compound, space group, functional, remark, result, observed
monoclinic Ca₅Mg₄N₆, P2₁/c, DFT-HSE06, -, theoretical least direct gap 2.89 eV, -
triclinic Mg₁₁Ga₁₈S₃₆, P1, DFT-HSE06, -, theoretical least direct gap 3.80 eV, -
monoclinic HfGe₂MoTe₃O₂F₁₆, C2, DFT-HSE06, -, theoretical least direct gap 2.77 eV, -
Li3TaSe4, P-43m, DFT-HSE06, -, theoretical least direct gap 3.79 eV; theoretical band gap with spin-orbit coupling 3.45 eV, -
Ga2TeSe, Pmma, HSE06+D3, -, theoretical least direct gap 1.27 eV; theoretical band gap with spin-orbit coupling 1.01 eV; density 5.51 g/cm³; energy above competing phases 17 meV/atom, "GaTe0.5Se0.5 (alloy, monoclinic, C2/m): band gap 1.8 eV (nanostructure, photoluminescence)"
monoclinic Zn₂As₂O₇, P2₁/c, DFT-r2SCAN, -, theoretical least direct gap 2.70 eV, -
chalcopyrite InAlAs₂, I4̄2d, DFT-HSE06, -, theoretical least direct gap 1.64 eV, -
T12-Si, -, DFT-HSE06, -, theoretical least direct gap 2.27 eV, "Si (phase not stated): smallest direct gap 3.4 eV (4.2 K, at the Γ point)"
tetragonal Ba₂TaGaAs₄, I4̄, DFT-HSE06, -, theoretical least direct gap 0.97 eV; theoretical band gap with spin-orbit coupling 0.61 eV; density 5.69 g/cm³; energy above competing phases 220 meV/atom, -
rhombohedral Nd₂O₃, R3̄c, DFT-HSE06, 4f levels left out, theoretical least direct gap 5.60 eV, "Nd2O3 (C-form, Ia-3): optical gap 4.0 eV (film, 298 K, UV absorption edge)"
orthorhombic Cu₂CdSiTe₂Se₂, Fmm2, DFT-HSE06, -, theoretical least direct gap 1.18 eV; theoretical band gap with spin-orbit coupling 1.05 eV, -
orthorhombic YTiO₂N, P2₁2₁2₁, DFT-HSE06, -, theoretical least direct gap 2.96 eV; theoretical band gap with spin-orbit coupling 2.96 eV, -
Sr2PaN3, C2/m, DFT-HSE06, -, theoretical least direct gap 2.44 eV; theoretical band gap with spin-orbit coupling 2.19 eV, -
orthorhombic BaNb₂O₆, Pbam, r2SCANh, -, theoretical least direct gap 4.50 eV; density 5.61 g/cm³; energy above competing phases -54 meV/atom, "BaNb2O6 (C2221): band gap 3.84 eV (powder, diffuse reflectance); BaNb2O6 (orthorhombic): density 5.44 g/cm³ (298 K)"
SnMoO4F2, P-1, HSEsol, -, theoretical least direct gap 4.60 eV; theoretical band gap with spin-orbit coupling 4.51 eV; density 4.66 g/cm³; energy above competing phases 16 meV/atom, -
orthorhombic LiZn₂InTe₄, Pmn2₁, DFT-HSE06, -, theoretical least direct gap 2.21 eV; density 5.12 g/cm³; energy above competing phases 10 meV/atom, -